DFT results

* As$_{8}$Hf$_{3}$Si$_{3}$ [Imm2]: PW91 average DOS within approximately ±0.4 eV of the Fermi level 0.376 states/eV per atom
* GaInN$_{2}$ [P3m1], uniaxial strain ε = -1.5% along [11$\bar{2}$0]: GW (G0W0@PBE) calculated E$_{g}$ 0.82 eV; vs observed: In0.5Ga0.5N (alloy, wurtzite, P63mc): band gap = 1.75 eV (film, 295 K, optical absorption)